According to WC, Si-site P (P_Si) (3-fold site) in GeSi₂C₃ [P3m1, No. 156] (1 in every 8 substituted) has a calculated widest band gap in the vicinity of the Fermi level of 0.643 eV and a calculated HOMO-LUMO gap of 0.000 eV.
According to HSEsol, Ga substituting for Al in alpha-NaAlO2 [R-3m] (1 in 16) has a calculated widest band gap in the vicinity of the Fermi level of 6.530 eV and a calculated HOMO-LUMO gap of 6.530 eV.
At the GGA-PBE level, Mg substituting for Bi in a sheet of BiSbSeTe2 (1 in 4) shows a calculated widest band gap in the vicinity of the Fermi level of 0.755 eV and a calculated HOMO-LUMO gap of 0.000 eV.
At the PBE0 level, SiC [Imm2, No. 44] (with +2.25% equibiaxial strain applied parallel to (110)) shows a calculated widest band gap in the vicinity of the Fermi level of 2.839 eV and a calculated HOMO-LUMO gap of 2.839 eV. In the lab, unstrained SiC (4H, P63mc) shows a band gap of 3.25 eV (298 K).
According to AM05, ThO₂ [I4/mmm, No. 139] (with -2% equibiaxial strain applied parallel to (001)) has a calculated widest band gap in the vicinity of the Fermi level of 4.481 eV and a calculated HOMO-LUMO gap of 4.481 eV. When unstrained ThO2 (fluorite (cubic), Fm-3m) is measured, the band gap is 5.4 eV (single crystal, spectroscopic ellipsometry).
According to HSE06@PBE, Sn3GeO8 [Immm] has a calculated widest band gap in the vicinity of the Fermi level of 3.069 eV and a calculated HOMO-LUMO gap of 3.069 eV.
At the vdW-DF-C09 level, a neutral Cd vacancy defect (v_Cd) in ordered CdAs₀.₅P₁.₅ [C2, No. 5] (supercell of 24 atoms) shows a calculated widest band gap in the vicinity of the Fermi level of 0.750 eV and a calculated HOMO-LUMO gap of 0.000 eV.
According to GGA-PBE, Pb-site In (In_Pb) (site 1 of 2) in Pb₂TiSnO₆ [P4mm, No. 99] (1 in every 8 substituted) has a calculated widest band gap in the vicinity of the Fermi level of 0.934 eV and a calculated HOMO-LUMO gap of 0.000 eV.
At the HSE06@PBE level, a neutral Hf-on-Ge antisite in HfGeO4 [I41/a] (24-atom cell) shows a calculated widest band gap in the vicinity of the Fermi level of 6.139 eV and a calculated HOMO-LUMO gap of 6.139 eV.
According to HSE06@PBE, Cs2SiF6 [Fm-3m] has a calculated widest band gap in the vicinity of the Fermi level of 9.376 eV and a calculated HOMO-LUMO gap of 9.376 eV.
According to GGA-PBEsol, O-site N (N_O) (2-fold site) in TiO₂ [Pnma, No. 62] (1 in every 16 substituted) has a calculated widest band gap in the vicinity of the Fermi level of 1.345 eV and a calculated HOMO-LUMO gap of 0.433 eV. In the lab, undoped TiO2 (phase not stated) shows a band gap of 3.0 eV (298 K).
At the HSEsol level, a neutral O interstitial (Oᵢ) in ScIn₂Al₃N₆ [P3m1, No. 156] (supercell of 36 atoms) shows a calculated widest band gap in the vicinity of the Fermi level of 1.968 eV and a calculated HOMO-LUMO gap of 1.968 eV.
According to LAK, Sn-site Sb (Sb_Sn) in Mg₂SnSiN₄ [I-4, No. 82] (1 in every 4 substituted) has a calculated widest band gap in the vicinity of the Fermi level of 2.480 eV and a calculated HOMO-LUMO gap of 0.000 eV.
At the LDA level, As-site Se (Se_As) (site 1 of 3) in AlBAs₂ [I2₁2₁2₁, No. 24] (1 in every 16 substituted) shows a calculated widest band gap in the vicinity of the Fermi level of 0.673 eV and a calculated HOMO-LUMO gap of 0.000 eV.
According to HSE06@PBE, BeBr₂ [Ibam, No. 72] has a calculated widest band gap in the vicinity of the Fermi level of 6.536 eV and a calculated HOMO-LUMO gap of 6.536 eV.
According to LDA, Ga-site Ge (Ge_Ga) (site 3 of 4) in ordered GaSe₀.₇₅S₀.₂₅ [P3m1, No. 156] (-2.4% biaxial strain in the (0001) plane, 1/16 doping) (remark: doubtful: the moment doesn't fit the electron count, so bands are partly filled on this k-mesh) has a calculated widest band gap in the vicinity of the Fermi level of 0.367 eV and a calculated HOMO-LUMO gap of 0.000 eV.
According to PBE0, In₂Al₂AsSb₃ [Pm, No. 6] has a calculated widest band gap in the vicinity of the Fermi level of 1.698 eV and a calculated HOMO-LUMO gap of 1.698 eV.
According to HSE06, a neutral Cl-on-Br antisite (Cl_Br) (site 1 of 2) in Li₃Cl₂Br [P3m1, No. 156] (supercell of 36 atoms) has a calculated widest band gap in the vicinity of the Fermi level of 6.238 eV and a calculated HOMO-LUMO gap of 6.238 eV.
At the HSE06 level, In4S5Se [C2] shows a calculated widest band gap in the vicinity of the Fermi level of 1.226 eV and a calculated HOMO-LUMO gap of 1.226 eV.
At the r²SCAN level, C [Fd-3m, No. 227] shows a calculated widest band gap in the vicinity of the Fermi level of 4.328 eV and a calculated HOMO-LUMO gap of 4.328 eV. As measured, it has a band gap of 5.45 eV (diamond, 298 K).
According to HSE03, TiSiN₂O [Cc, No. 9] has a calculated widest band gap in the vicinity of the Fermi level of 3.543 eV and a calculated HOMO-LUMO gap of 3.543 eV.
According to GFN1-xTB (tight binding), Si-site P (P_Si) (next to 4 Si) in GeSi₂ [P3m1, No. 156] (1 in every 36 substituted) has a calculated widest band gap in the vicinity of the Fermi level of 0.406 eV and a calculated HOMO-LUMO gap of 0.000 eV.
At the GGA-PBE level, a neutral S vacancy defect (v_S) (site 2 of 3) in ordered HfS₁.₅Se₀.₅ [P3m1, No. 156] (supercell of 24 atoms) (remark: doubtful: the moment doesn't fit the electron count, so bands are partly filled on this k-mesh) shows a calculated widest band gap in the vicinity of the Fermi level of 0.483 eV and a calculated HOMO-LUMO gap of 0.000 eV.
At the r2SCAN+D3(BJ) level, a neutral Sn-on-S antisite (Sn_S) in 2H-SnS₂ [P-3m1, No. 164] (27-atom simulation cell, +1% equibiaxial strain parallel to (0001)) shows a calculated widest band gap in the vicinity of the Fermi level of 0.375 eV and a calculated HOMO-LUMO gap of 0.000 eV. Experimentally, undoped SnS2 (hexagonal, P-3m1) has a band gap of 2.3 eV.